r2SCAN+U run on La3FeO6 (Cmc21) finished: bulk modulus = 123 GPa
r2SCAN, with independent particles run on Pt2ZrIn (Fm-3m) finished: film's extinction coefficient k at 365 nm = 2.34, film's refractive index n at 365 nm = 3.29
DFT-r2SCAN run on NaHf3N4 (P63/mmc) finished: volume = 12 Å³ per atom
DFT (LDA) run on Hf2AlN MAX phase (P63/mmc), compare: mixture finished: volume in LDA = 15.05 Å³ per atom, formation energy in LDA = -1.279 eV per atom
DFT-HSE06 run on Sr3AlSbO7 (I4mm) finished: computed band gap = 3.1 eV
DFT-r2SCAN run on HfTi3 (P63/mmc) finished: ratio of the second-greatest to the greatest of the three principal plasma energies = 1, share of sunlight that a flat surface absorbs = 40 %, transmittance of daylight through a film 10 nm thick = 16 %, plasmonic quality −ε1/ε2 at 633 nm = 0.00, reflectance at 633 nm = 59 %, contrast of the reflectance between polarisations at 633 nm = 9 points
DFT-r2SCAN run on Ca3Al3N5 (P-1) finished: lattice thermal conductivity along a at 300 K by the Boltzmann equation in r2SCAN = 6.11 W/(m K), lattice thermal conductivity along b at 300 K by the Boltzmann equation in r2SCAN = 4.98 W/(m K), lattice thermal conductivity along c at 300 K by the Boltzmann equation in r2SCAN = 5.56 W/(m K), free path beyond which half of the heat is carried at 300 K by the Boltzmann equation in r2SCAN = 49.4 nm, mean lattice thermal conductivity with one isotope of each element at 300 K by the Boltzmann equation in r2SCAN = 5.41 W/(m K), share of the heat-carrying phonons' scattering that is by four-phonon collisions at 300 K by the Boltzmann equation in r2SCAN = 10.0 %
DFT-r2SCAN run on CsCl-type IrGa (Pm-3m) finished: shear modulus = 69 GPa, Young's modulus = 188 GPa
r2SCAN's bands fitted to HSE06's (with spin-orbit coupling) run on Ba3In2O6 (I4/mmm) finished: band gap of the bands used, in HSE06 with spin-orbit coupling = 2.10 eV
DFT-r2SCAN run on ScTa3N4 (Pm-3m) finished: net moment = 0.0 μB per atom
DFT-r2SCAN run on Ag5Ga (C2/m), (13-1) surface finished: surface energy = 0.9 J/m²
r2SCAN, for the best-conducting or the mean polarisation run on KNd2S3 (P63/mmc) finished: photon energy at which transitions between bands give an ε2 of 1 for the best-conducting or the mean polarisation = 1.52 eV, energy of the lowest plasmon for the best-conducting or the mean polarisation = 1.36 eV
PBE0 run on CrF3 (R-3c) finished: volume = 12 Å³ per atom
Boltzmann transport at a constant relaxation time (r2SCAN's bands fitted to HSE06's, with spin-orbit coupling) run on Al2SnTe (I-42d), temperature: 600, bands: hse06, doping: 19 finished: Seebeck coefficient with 10¹⁹ holes per cm³ at 600 K from the bands alone = 393 μV/K, conductivity mass with 10¹⁹ holes per cm³ at 600 K = 0.55 mₑ, complexity factor with 10¹⁹ holes per cm³ at 600 K = 2.6, peak power factor with holes at 600 K for 10 fs = 32.4 μW/(cm K²), peak power factor with holes at 600 K for 10 fs along the best axis = 36.0 μW/(cm K²), ratio of the best axis's peak power factor with holes at 600 K to the worst axis's at that doping = 1.2
isotropic Eliashberg theory in r2SCAN run on La2InGe2 (P4/mbm) finished: superconducting temperature by isotropic Eliashberg theory in r2SCAN = 1.0 K
DFT-r2SCAN run on La5Pd5Cu2 (C2/m) finished: mean ε2 of the transitions between bands from 800 to 2500 nm = 36.0, mean absorption of a small sphere in water from 700 to 1350 nm = 6.7 μm² per μm³, mean absorption of a small sphere in water from 400 to 700 nm = 19.2 μm² per μm³
DFT-HSE06 run on CuGeAsS (R3m) finished: computed least direct gap = 0.39 eV, computed band gap with spin-orbit coupling = 0.39 eV
DFT-r2SCAN run on rhombohedral Ba2BiSbO6(0001) (remark: perhaps lowered by a distortion) finished: surface energy = 0.8 J/m²
r2SCAN, for the best-conducting or the mean polarisation run on TiNbCu (P4/nmm) finished: energy of the lowest plasmon for the best-conducting or the mean polarisation = 12.16 eV
DFT-HSE06 run on Co3(C2O4)(SeO3)2 (C2/m) finished: computed least direct gap = 3.38 eV
DFT-r2SCAN run on AgCuAl2Se4 (I-42m) finished: density = 4.88 g/cm³, energy above competing phases = 34 meV/atom, cohesive energy = 3.72 eV/atom
DFT-r2SCAN run on Fe4RhSi (P4/mmm) finished: bulk modulus = 202 GPa
G0W0 with spin-orbit coupling run on CdZnSeS (R3m) finished: computed band gap = 1.8 eV [measured: Cd0.5Zn0.5S0.5Se0.5 (wurtzite, P63mc): band gap 2.43 eV (film, 300 K, optical transmission)]
r2SCAN+rVV10 run on Sc3GaC (Pm-3m) finished: energy of formation = -0.8 eV per atom
DFT-r2SCAN run on La3Nb8O24 (C2/m) finished: density = 5.22 g/cm³, energy above competing phases = 12 meV/atom, cohesive energy = 6.90 eV/atom, states at Fermi level = 0.08 per eV per atom
DFT-r2SCAN run on Ti4GaSn (P-6m2) finished: shear modulus = 69 GPa, Young's modulus = 175 GPa
DFT-HSE06 run on BeCdSn2As4 (I-4) finished: computed band gap = 0.8 eV
derived from AMSET without the carriers' screening of phonons (r2SCAN's bands fitted to HSE06's, with spin-orbit coupling), and from the phonons' Boltzmann equation (r2SCAN+rVV10) run on beta-GaSe finished: peak figure of merit with electrons at 600 K for the lattice scaled from 300 K = 0.283
r2SCAN, for one domain at 0 K run on chalcopyrite CuGaS2 finished: size of the longitudinal piezoelectric coefficient d along c = 0.0 pC/N
r2SCANh, of the electrons alone, at long wavelengths run on Ba2Nb2TeO10 (Pbca) finished: birefringence = 0.115, refractive index = 1.914
DFT-r2SCAN run on BaPd4Bi2 (I4/mcm), (100) surface finished: surface energy = 0.7 J/m²
G0W0 with spin-orbit coupling run on Mg2HgCdS4 (I-42m) finished: computed band gap = 3.1 eV